Computed values

Compound; Space group; Case; Method; Remark; Atomic volume [Å³ per atom]; lab value
Na₃AgO; #221; -; LDA; -; 18.1; -
Na₄Mg₂CS₂; #123; -; PET-OMat-S (machine-learned potential); -; 20.7; -
HfWMo₂N₄; #10; (100)-plane biaxial strain: +1.5%; PBE; -; 10.8; -
cubic RbCdF₃; -; -; PET-MAD-S 1.6 (machine-learned potential); -; 17.1; -
IrAs3; Im-3; -; PET-OMat-S (machine-learned potential); -; 19.9; volume = 18.97 Å³/atom (diffraction)
KAlZr₂O₆; #123; -; MACE-MPA-0 (machine-learned potential); -; 14.4; -
BaSrTi2O6; Pmm2; at 3 GPa; rigid-ion Morse (force field); doubtful; 12.2; -
ZrTiSiGe; #6; -; LAK; -; 17.3; -
Al₂AsBi; #156; -; PET-OMat-S (machine-learned potential); -; 28.3; -
L12 PtCu₃; -; -; r²SCAN; -; 12.6; -
Td-TaIrTe₄; -; (001)-plane biaxial strain: -1%; r²SCAN+D3(BJ); -; 26.3; -
Te; #221; at p = 4.5 GPa; MACE-MPA-0 (machine-learned potential); -; 29.8; Te (P3221) at ambient pressure: volume = 33.77 Å³/atom (diffraction)